compound, symmetry, experiment, theory, result
MgSiF₆, R-3, -, an optimally tuned hybrid (PBE-based), calculated band gap indirectness (E_dir − Eg) from the optimally tuned hybrid 0.00 eV; tuned fraction of short-range exact exchange 48.6 %; spread Ω of the Wannier function used in the optimal tuning 0.53 Å²
Na₂CaHfH₈, I-4, -, r2SCAN, cell volume per atom 11.8 A^3/atom
TiMnFe₂Sb₂, Pmm2, -, PBE, E_form 0.18 eV per atom
BaHo2PdO5, P4/mbm, -, r²SCANh, E_form -3.02 eV per atom
ZrV₂B₆, P6/mmm, -, PBE, net magnetization 0.00 Bohr magnetons per atom
Gd₂Pd₂Pb, P4/mbm, volume = 22.54 Å³/atom (diffraction), r2SCAN, cell volume per atom 22.9 A^3/atom
CaFe(CN)₂, R-3m, -, r2SCAN, net magnetization 0.00 Bohr magnetons per atom
MnPtO₃, R3c, -, r2SCAN, ρ 8.97 g cm⁻³; cohesive energy (E_coh) 4.61 eV per atom